First-principles data

Cl2CoF2Fe (Cmmm) was studied in PBEsol, where its lowest optical-branch frequency at the BZ center (negative for an imaginary mode) equals 74.59 cm⁻¹.
Ta3Se4 (C2/m) was studied in r2SCAN+SOC, where its DOS near E_F (about ±0.2 eV) equals 0.475 states/eV per atom.
O4VW (P21/c) was studied in HSEsol, where its total magnetic moment per atom equals 0.49 μB per atom.
Within BLYP, MoP (P-6m2) is found to have a lowest optical-branch frequency at the BZ center (negative for an imaginary mode) of 349.7 cm⁻¹.
cubic O3SrTi (Pm-3m) (+2% uniaxial strain along [001]) was studied in optB88-vdW, where its atomic volume equals 12.2 Å³/atom. Experiment gives unstrained O3SrTi (Pm-3m) a volume of 11.91 Å³/atom (diffraction).
Within PBEsol, Pt2NCl (P-4m2) (+1.6% biaxial strain in the (001) plane) is found to have an ε_zz (z normal to the (001) plane) of -1.671 %.
Within r²SCAN, AsCNb2 MAX phase (+2.4% biaxial strain in the (0001) plane) is found to have a lattice parameter a of 3.425 Å, a c of 11.65 Å, a density of 7.650 g/cc, an avg. NN distance r_NN of 2.367 Å, a shortest As–neighbor distance in the first coordination shell of 2.687 Å and a longest As bond length in the first coordination shell of 2.687 Å. In experiments on unstrained AsCNb2 (MAX phase, P63/mmc), a = 3.31, c = 11.9 Å. In experiments on unstrained AsCNb2 (P63/mmc), the density is 8.05 g/cm³.
Hf2N4TiW (P2/m) was studied in MACE-MPA-0 (machine-learned potential), where its lowest optical-branch frequency at the BZ center (negative for an imaginary mode) equals -65.73 cm⁻¹.
Nb2Ru5Ta2Ti (P4/mmm) was studied in LDA (remark: doubtful: it includes the strain energy of another functional's geometry), where its E_form equals -0.34 eV per atom.
GaO3Y (C2/m) was studied in LDA (remark: doubtful: it includes the strain energy of another functional's geometry), where its E_form equals -2.93 eV per atom.
Within MACE-MPA-0 (machine-learned potential), O4SiZr (P2) is found to have an E_form of -3.04 eV per atom. Experimentally, O4SiZr (phase not stated) has a formation enthalpy of -2024 kJ/mol, or -3.4961 eV/atom (single crystal, 298.15 K, derived from oxide decomposition equilibrium).
Within PBEsol, GaO4TlZn (R3m) (at 3 GPa) is found to have an atomic volume of 12.1 Å³/atom.
CdMg3Se6Zn2 (P3m1) (on the lattice of Mg3CdZn2S6) was studied in PBE, where its m_e* equals 0.15 m₀.
Within MACE-MPA-0 (machine-learned potential), ScNbO4 (P-4m2) is found to have an atomic volume of 10.9 Å³/atom.
Within SevenNet-0 (machine-learned potential), CdO6Zn5 (R3) is found to have an E_form of -1.39 eV per atom.
Within PBE+D3(BJ), NbMoS4 (P-6m2) (+1.5% biaxial strain in the (0001) plane) is found to have a calculated energy gap of 0.00 eV.
Within r²SCAN, PtIrAgCu (P3m1) is found to have a DOS near E_F (about ±0.2 eV) of 0.754 states/eV per atom, a mean Fermi speed of 4.478 10⁵ m/s, a spin polarization P close to the Fermi level of -18.45 % and a largest local spin magnetic moment μ_spin of 0.645 μ_B.
Within LAK, Al2GaN3 (C222) (at 2.5 GPa) is found to have a hole effective mass m_h* harmonically averaged over directions of 0.678 m₀.
Within PBE, AlGaNSb (R3m) is found to have an atomic volume of 18.8 Å³/atom.
InAlO3 (R-3c) was studied in HSE06@PBE, where its calculated lowest direct band-gap energy E_dir equals 3.474 eV.
Within HSE06@PBE, MoSe2Te2W (P3m1) (+0.75% biaxial strain in the (0001) plane) is found to have a calculated energy gap of 0.91 eV.
epsilon-FeSi (P213) was studied in SevenNet-l3i5 (machine-learned potential), where its atomic volume equals 11.0 Å³/atom.
Within PBEsol, NbAl2 (I4/mmm) is found to have an atomic volume of 16.1 Å³/atom.
Within LDA, CdI2-type Br2Fe is found to have a DOS near E_F (about ±0.2 eV) of 1.010 states/eV per atom, a mean Fermi speed of 1.094 10⁵ m/s, a spin polarization P close to the Fermi level of -100 % and a largest local spin magnetic moment μ_spin of 3.336 μ_B. As measured, it has an ordered moment of 3.9 μB (for Fe).